Simulation summary

| Crystal | Symmetry | Functional | Remark | Calculated Eg [eV] | observed |
|---|---|---|---|---|---|
| CdBiS2Br | C2/m, monoclinic | HSE06 hybrid DFT | - | 2.58 | - |
| Pd2SiS4 | P4/nmm, tetragonal | HSE06 hybrid DFT | - | 1.54 | - |
| InLa2Se4Cl | Pbam, orthorhombic | HSE06 hybrid DFT | - | 1.58 | - |
| ScCe2B5 | Pmma, orthorhombic | GGA-PBE | - | 0.00 | - |
| TiLaSbO6 | P312, trigonal | DD-r²SCANH with spin-orbit coupling | - | 5.64 | - |
| Cs2KGaF6 | Fm-3m | r²SCAN0 | - | 10.14 | - |
| Co3Ta2Si | P63/mmc, hexagonal | r2SCAN meta-GGA | - | 0.00 | - |
| SrCa2WO6 | R3 | HSE06 hybrid DFT | - | 4.76 | - |
| AlGaCdS4 | I-4, tetragonal | HSEsol | - | 3.14 | - |
| strontium zinc oxide | Pnma, orthorhombic | r²SCANh | - | 3.67 | SrZnO2 (Pnma): band gap = 3.95 eV (nanostructure, optical absorption edge) |
| AlCs3O3 | P21/c, monoclinic | DD-r²SCANH with spin-orbit coupling | - | 5.58 | - |
| zinc antimonate | P-31m, trigonal | HSE06 hybrid DFT | - | 3.58 | ZnSb2O6 (tri-rutile, P42/mnm): band gap = 3.38 eV (single crystal, optical absorption) |
| GaNiCs2O4 | I-4, tetragonal | r²SCAN+U | - | 1.93 | - |
| HgPbO2F2 | Fdd2, orthorhombic | HSE06 hybrid DFT | - | 0.88 | - |
| Be2NaBO3F2 | P63, hexagonal | HSE06 hybrid DFT | - | 8.49 | - |
| CrGaS2 | R3m, rhombohedral | r²SCAN+rVV10 | - | 0.00 | - |
| Be2MgH6 | Ibam, orthorhombic | r2SCAN meta-GGA | - | 5.58 | - |
| manganese iodide | Ibam, orthorhombic | r²SCAN+U+rVV10 | - | 3.59 | MnI2 (P-3m1): band gap = 4.4 eV (film, 1 layer, scanning tunnelling microscopy and spectroscopy) |
| hafnium orthosilicate | P6422, hexagonal | GGA-PBE | - | 4.21 | HfSiO4 (amorphous): band gap = 6.0 eV |
| CuErS2 | P3m1, trigonal | rev-vdW-DF2 | 4f levels left out | 1.36 | - |
| InSc2KSe4 | P2/m, monoclinic | DD-r²SCANH with spin-orbit coupling | - | 1.18 | - |
| Ti2ZrN3I3 | Pmm2, orthorhombic | GGA-PBE | - | 0.30 | - |
| ScLuN2 | P4/mmm, tetragonal | r²SCAN+rVV10 | - | 0.06 | - |
| MgPb2F6 | P-31m, trigonal | r2SCAN meta-GGA | - | 3.70 | - |
| IrFe3 | P4/mmm, tetragonal | r2SCAN meta-GGA | - | 0.00 | - |
| thorium nitride bromide | P4/nmm, tetragonal | r²SCAN+D4 | - | 2.93 | - |
| Cs2CuGaCl6 | Imm2 | HSE06 hybrid DFT | - | 2.15 | - |
| ThLa2O5 | R-3m, rhombohedral | DD-r²SCANH with spin-orbit coupling | - | 6.37 | - |
| RbBaI3 | Pnma | HSE06 hybrid DFT | - | 4.97 | - |
| ZrMgSe2 | P63/mmc, hexagonal | HSE06 hybrid DFT | - | 0.68 | - |
| PdMg3Y2Sb4 | P-3m1, trigonal | r²SCAN+rVV10 | - | 0.26 | - |
| SrBaI3 | Cmc21, orthorhombic | r2SCAN meta-GGA | - | 0.66 | - |